Computed values

formula	symmetry	case	functional	average volume per atom [A^3/atom]	experiment
C15 Laves phase BaPd2	#227	-	DFT (PBEsol)	20.5	-
antifluorite sodium monosulfide	#225	-	vdW-DF	24.4	volume 23.39 Å³/atom (diffraction)
SrMg2N2	#164	under biaxial strain of +0.8% in the (0001) plane	DFT (PBE)	15.3	-
RbAg3Br4	#221	-	DFT (PBE)	29.1	-
WTiC	#119	-	PET-OMAD-S (machine-learned potential)	12.6	-
rutile germanium(IV) oxide	-	-	DFT (PBEsol)	9.4	volume 9.26 Å³/atom (diffraction)
Pb3CdS4	#166	-	DFT (PBEsol)	24.1	-
HfTi3C4	#221	-	DFT (PBEsol)	10.6	-
Ga3PBi2	I-4m2	-	DFT (PBEsol)	27.4	-
Ga2AlN3	I-4m2	-	DFT (PBEsol)	11.1	-
Zn2AuGe	#216	-	DFT (PBEsol)	16.4	-
ZrHfC2	#187	-	DFT (PBEsol)	12.4	-